Calculated properties

formula & symmetry & case & experiment & method & energy of formation [eV per atom] \\
\hline
KMnI$_{3}$ & Pnma & - & - & HSE06 & -1.20 \\
Cu$_{3}$VTe$_{3}$Se & R3m & - & - & r2SCAN & -0.37 \\
Mg2SnS4 & Pnma & - & - & r2SCAN & -1.16 \\
YZrFe$_{4}$ & F-43m & - & - & r2SCAN & -0.08 \\
Y$_{2}$CoAl$_{4}$Ge$_{2}$ & I4/mmm & - & - & r2SCAN & -0.68 \\
P4S5 & P21/m & - & P4S5 (P21): formation enthalpy -72.8 kcal/mol (298 K) & r2SCAN+D4 & -0.18 \\
Ba$_{2}$CaSeO$_{6}$ & Fm-3m & - & - & r2SCAN & -2.38 \\
Y$_{2}$MnS$_{4}$ & Cmc2$_{1}$ & - & - & r2SCAN & -2.00 \\
As & I-43m & - & As (γ, yellow, cubic): formation enthalpy 3.5 kcal/mol (298 K, relative to gray alpha As) & r2SCAN+rVV10 & 0.20 \\
TeBr & C2/m & - & - & optB86b-vdW & -0.22 \\
HfVH$_{4}$ & P4/mmm & - & - & r2SCAN & -0.41 \\
Sc$_{2}$O$_{2}$S & P6$_{3}$/mmc & - & formation enthalpy -1828 kJ/mol (hexagonal, 298 K) & r2SCAN & -3.34 \\
ScNi$_{3}$Si$_{2}$ & P6/mmm & - & - & r2SCAN & -0.71 \\
BaCdS$_{2}$ & Pmc2$_{1}$ & - & - & r2SCAN+rVV10 & -1.60 \\
Pd$_{2}$InO$_{4}$ & I4$_{1}$/a & - & - & r2SCAN+rVV10 & -1.08 \\
Ti$_{4}$Sn & Imma & - & - & r2SCAN & -0.23 \\
monoclinic Cu2GeS3 & Cc & - & formation enthalpy -213.7 kJ/mol (298 K, EMF with Cu4RbCl3I2 solid electrolyte) & r2SCANh & -0.45 \\
Ca2FeH6 & Fm-3m & - & - & r2SCAN & -0.61 \\
Bi$_{2}$MgTiO$_{6}$ & R3 & - & - & r2SCAN & -2.25 \\
Ni2VGa & Fm-3m & - & - & r2SCAN & -0.30 \\
ordered Cd$_{0.875}$Zn$_{0.125}$Te & F-43m & - & - & r2SCAN+rVV10 & -0.51 \\
SnTe & Pnma & spin polarization neglected & SnTe (Fm-3m): formation enthalpy -60.7 kJ/mol (298 K) & r2SCAN+rVV10 & -0.28 \\
cubic Laves phase YCo$_{2}$ & - & - & - & r2SCAN & -0.08 \\
Ca$_{2}$(Se$_{2}$O$_{5}$)(SeO$_{3}$) & P-1 & - & - & r2SCAN & -1.76 \\